Computed values

formula; space group; system; functional; remark; result; experiment
NiCuPb2; P-3m1; -; HSE; -; computed energy band gap 0.0 eV; -
GaAl3P3Sb; R3m; -; HSE; -; mean atomic volume 22 A^3/atom; -
Li2AcBSe3S; Cm; -; GGA-PBEsol; -; B0 58 GPa; -
SnPbGe4S2Te4; Cm; -; DFT-LDA; doubtful: it includes the strain energy of another functional's geometry; ΔEf -0.2 eV atom⁻¹; -
Zr4MgSiC2; P-6m2; -; r²SCAN; -; computed energy band gap 0.0 eV; -
Mo2SSe2Te; Pm; +1% (001) biaxial strain; rVV10; -; "strain energy Es 2.464 meV atom⁻¹; half-trace of the in-plane stress tensor (compression negative) 1.775 GPa"; -
Li2O; Fm-3m; +4.5% uniaxial strain along [001]; r²SCAN; -; "volumetric mass density 1.998 g cm⁻³; mean nearest-neighbor separation 2.006 Å; d_min(Li–first shell) 2.006 Å; maximum first-shell bond length around lithium 2.006 Å; mean lateral strain ε_lat -0.295 %"; unstrained Li2O (CaF2 type, Fm-3m): density = 2.013 g/cm³
CaLaPtCu; P3m1; -; optPBE-vdW; -; ΔEf -0.7 eV atom⁻¹; -
PbHgSSe; P3m1; -; TM; -; hole effective mass mh* harmonically averaged over directions 0.632 mₑ; -
CsAcSe2; P6_3/mmc; -; DFT-LDA; -; computed minimum direct band gap 2.315 eV; -
ZrRhAg2; I4/mmm; -; GGA-PBEsol; -; mean atomic volume 17 A^3/atom; -
WGe2 (tungsten digermanide); I4/mmm; -; r²SCAN+SOC; -; mean atomic volume 15 A^3/atom; -
AgSbF4; P4/mmm; -; PBEsol+D4; -; "lowest zone-center optical phonon frequency (negative if imaginary) -148.6 cm⁻¹; mean high-frequency relative permittivity 3.719; long-wavelength index of refraction (isotropic average) 1.928; optical anisotropy Δn (ne − no) -0.063"; -
TaWB2; C2; -; MS0; -; mean atomic volume 11 A^3/atom; -
T′-La2PdO4; I4/mmm; -; PET-OMat-S (machine-learned potential); -; lowest zone-center optical phonon frequency (negative if imaginary) -92.43 cm⁻¹; -
SrHSI; P6_3mc; -; HSE; -; "volumetric mass density 3.336 g cm⁻³; mean nearest-neighbor separation 2.238 Å; lattice parameter a 4.882 Å; cell parameter along the c axis 11.94 Å; mean distance d_avg of the 6 nearest atoms from the I site 3.378 Å"; -
Li2CdSnTe3Se; Cm; -; HISS; -; mean atomic volume 31 A^3/atom; -
TiSe3 (titanium triselenide); Cmcm; in the TiS3 lattice; r²SCAN+D3(BJ); -; computed energy band gap 0.0 eV; -
CdIr2Sn2; P-3m1; -; GGA-PBEsol; without LO-TO splitting; highest Γ-point phonon frequency 193 cm⁻¹; -
SrCO3 (strontium carbonate); Imm2; -; r²SCAN; doubtful; hole effective mass mh* harmonically averaged over directions 3.803 mₑ; -
YGa4AlN6; P3m1; -; MACE-MPA-0 (machine-learned potential); -; mean atomic volume 13 A^3/atom; -
GeSi6C; R3m; under 5 GPa; DFT-LDA; -; density of electronic states g(E) within roughly 0.2 eV on either side of the Fermi level 0.073 states/eV per atom; -
wurtzite cadmium telluride; P6_3mc; under 2 GPa; HSE; -; computed energy band gap 1.7 eV; CdTe (P63mc): band gap = 1.47 eV (film, UV-Vis absorption)
NbCoSi; F-43m; -; r²SCAN; -; mean atomic volume 15 A^3/atom; -
Mg2CuSi2; P4/mbm; -; r²SCAN; -; density of electronic states g(E) within roughly 0.2 eV on either side of the Fermi level 0.369 states/eV per atom; -
Cu2GaBTe4; I-4; -1% [100] uniaxial strain; rev-vdW-DF2; -; mean atomic volume 25 A^3/atom; -
Sc3InY2N6; P3m1; -; PET-OMAD-S (machine-learned potential); -; mean atomic volume 12 A^3/atom; -
HfIrRh2; P4/mmm; -; GGA-PBEsol; -; B0 266 GPa; -
HfSc3Pd2Au6; I4mm; -; GGA-PBEsol; -; "density of electronic states g(E) within roughly 0.4 eV on either side of the Fermi level 0.393 states/eV per atom; Hill-averaged shear modulus GH 56.71 GPa; isotropic Young's modulus in the Voigt–Reuss–Hill (VRH) scheme 151.0 GPa; highest Γ-point phonon frequency of the simulation cell 245.3 cm⁻¹; ΔH_mix relative to Sc2PdAu3 (P4mm) and Hf2PdAu3 (P4mm) -1.349 meV atom⁻¹; VRH Poisson's ratio 0.332"; -
BeHg4Se5; I-4; -; PET-OMat-S+D3(BJ) (machine-learned potential); -; "Hill-averaged shear modulus GH 17.49 GPa; isotropic Young's modulus in the Voigt–Reuss–Hill (VRH) scheme 47.23 GPa; elastic stiffness c11 70.10 GPa; elastic stiffness c12 39.86 GPa; elastic stiffness c13 46.34 GPa; elastic stiffness c33 68.05 GPa"; -
La2CoRh2Ni; C2/m; under uniaxial strain of +1.6% in the [010] direction, other dimensions fixed; GGA-PBEsol; -; "density of electronic states g(E) within roughly 0.2 eV on either side of the Fermi level 0.805 states/eV per atom; strain energy Es 2.700 meV atom⁻¹; σ (uniaxial, tension positive) 3.075 GPa"; -
Ga4AlP5; I-4; -; HSE; -; computed minimum direct band gap 2.906 eV; -